First-principles data

AlIn2GaN2As2 (space group P2, monoclinic), +1.6% uniaxial strain along [010] by GGA-PBE -> cell volume per atom 19.2 Å3/atom
Cu5Zn (space group P-3m1, trigonal), -2.4% biaxial strain in the (11-20) plane by GGA-PBEsol -> cell volume per atom 11.4 Å3/atom
Hf2ZrSe6 (space group P-3m1, trigonal) by PBE+D3(BJ) -> cell volume per atom 24.3 Å3/atom
AlN (space group P-6m2, hexagonal) by rev-vdW-DF2 -> cell volume per atom 12.0 Å3/atom [lab value: AlN (P63mc): volume = 10.43 Å³/atom (diffraction)]
LaCo2Ge2 (space group I4/mmm, tetragonal) by LDA -> cell volume per atom 16.2 Å3/atom
zinc-blende SiGe by WC -> cell volume per atom 21.3 Å3/atom
W2S3Se (space group P3m1), +2% uniaxial strain along [11-20] by GFN1-xTB (tight binding) -> cell volume per atom 17.7 Å3/atom
ZrTi3O8 (space group Pm, monoclinic), -2% uniaxial strain along [100] by PET-OMat-S (machine-learned potential) -> cell volume per atom 17.8 Å3/atom
TaVO5 (space group Pmn21, orthorhombic), -0.8% biaxial strain in the (010) plane by PET-OMAD-S+D3(BJ) (machine-learned potential) -> cell volume per atom 12.6 Å3/atom [lab value: unstrained TaVO5 (Pnma): volume = 16.19 Å³/atom (diffraction)]
HfNbB4 (space group P6/mmm, hexagonal) by GGA-PBEsol -> cell volume per atom 9.4 Å3/atom
Hf2TiVN4 (space group P4mm, tetragonal), -2.4% uniaxial strain along [100] by PET-OMat-S (machine-learned potential) -> cell volume per atom 10.6 Å3/atom
WS3 (space group P4/nmm, tetragonal) by GGA-PBEsol (remark: doubtful: it relaxed to a cell whose proportions differ from the given one's by over 8%) -> cell volume per atom 28.5 Å3/atom
Ta3VW2N6 (space group Pmm2, orthorhombic) by GGA-PBEsol -> cell volume per atom 10.1 Å3/atom
InAl7N8 (space group Cm, monoclinic), -0.8% uniaxial strain along [100] by GGA-PBEsol -> cell volume per atom 11.0 Å3/atom
K3Ag2MnF9 (space group P4/mmm, tetragonal) by PBE+U -> cell volume per atom 16.5 Å3/atom
Ga2AlPAs2 (space group Pm, monoclinic) by GGA-PBE -> cell volume per atom 22.7 Å3/atom